DFT results

crystal  symmetry  system  method  remark  result  expt.
rock-salt CaSe  -  structure from r2SCAN with the rVV10 vdW correction  r²SCAN+rVV10 with independent particles and HSE06's gap, at long wavelengths  -  refractive index 2.24; birefringence 0.000  refractive index = 2.274 (B1, at 589 nm)
monoclinic Mo$_2$S$_3$  P2$_1$/m, #11  -  BLYP  -  spin moment of Mo 0.00 μB  -
CsGeB3O7  Pna21  -  LAK  -  lattice constant a 9.624 Å; lattice constant b 9.798 Å; lattice constant c 7.044 Å  a = 9.542, b = 9.823, c = 7.009 Å (293 K, diffraction, on the paper's own axes)
RbBO2  R-3c  -  DFT-HSE06  -  formation energy -2.3 eV/atom  formation enthalpy = -971 kJ/mol (298 K)
monoclinic Li$_2$In$_2$GeS$_6$  Cc, #9  geometry optimized with r2SCAN  G₀W₀@HSE06  -  calculated band gap 4.0 eV  band gap = 3.45 eV
Sn2P2Se6  P21/c  -  r²SCAN+rVV10, corrected for spin-orbit coupling  -  calculated band gap 1.3 eV  band gap = 1.73 eV (single crystal)
trigonal RbFeMo$_2$O$_8$  P$\bar{3}$m1, #164  -  optB86b-vdW  without LO-TO splitting  highest zone-center phonon 931 cm-1  -
Zn2Mo3O8  P63mc  -  B3LYP  -  calculated least direct gap 3.29 eV  smallest direct gap = 1.9 eV (single crystal, photoelectrochemical photocurrent spectrum)
α-WC  -  -  optB86b-vdW  -  elastic constant C33 959 GPa; elastic constant C44 309 GPa; elastic constant C66 237 GPa  C33 = 972 GPa (single crystal), C44 = 328 GPa (single crystal, ultrasonic pulse-echo)
NbIr  P4/mmm  -  rVV10  -  elastic constant C33 417 GPa; elastic constant C44 129 GPa; elastic constant C66 47.0 GPa  -
orthorhombic YFeO$_3$  Pnma, #62  -  optB86b-vdW  without LO-TO splitting  highest zone-center phonon 566 cm-1  -
hexagonal BiTeCl  P6$_3$mc, #186  -  r²SCAN+D4  -  formation energy -0.7 eV/atom  formation enthalpy = -165 kJ/mol, or -0.571 eV per atom (give or take 0.023, at 298 K, from vapour pressures)
NaCl-type ThC  -  -  DFT-PBEsol  -  volume 19 Å³/atom  -
VCl3  R-3  -  MS2  -  formation energy -1.5 eV/atom  formation enthalpy = -581.2 kJ/mol (hexagonal, 298 K)
Na2MoO4  Fd-3m  on the r2SCAN+rVV10 structure  DFT-r2SCAN  of the electrons alone, at long wavelengths  refractive index 1.68; birefringence 0.000  refractive index = 1.714
L12 ZrRh$_3$  -  -  DFT-HSE06  -  bulk modulus 239 GPa  -
Sr2CuO2Br2  I4/mmm  -  revPBE+D3  -  calculated band gap 0.0 eV  -
C40 TaSi2  P6422  -  vdW-DF3-opt2  -  magnetic moment 0.0 μB/atom  -
ZrIrSn  P-62c  -  HSEsol  -  volume 19 Å³/atom  ZrIrSn (P-62m): volume = 18.88 Å³/atom (diffraction)
monoclinic NaSbS$_2$  C2/c, #15  geometry optimized with r2SCAN  G₀W₀@HSE06  -  calculated band gap 2.1 eV  band gap = 1.73 eV (monoclinic, powder, 300 K, UV-Vis diffuse reflectance)
monoclinic K$_2$Mo$_3$O$_{10}$  C2/c, #15  -  DFT (LDA)  -  static dielectric constant 9  static permittivity = 5.6 (ceramic, microwave frequency, sintered at 520 °C)
tetragonal BiOBr  P4/nmm, #129  structure from r2SCAN with the rVV10 vdW correction  G₀W₀@r²SCAN, plus r²SCAN's shift by spin-orbit coupling  -  calculated band gap 3.2 eV  band gap = 2.77 eV
orthorhombic VAu$_2$  Cmcm, #63  -  r²SCAN+D3  -  volume 16 Å³/atom  volume = 15.93 Å³/atom (diffraction)
Heusler Rh2MnGe  Fm-3m  -  r²SCANh  -  spin moment of Rh 0.53 μB; spin moment of Mn 4.02 μB  -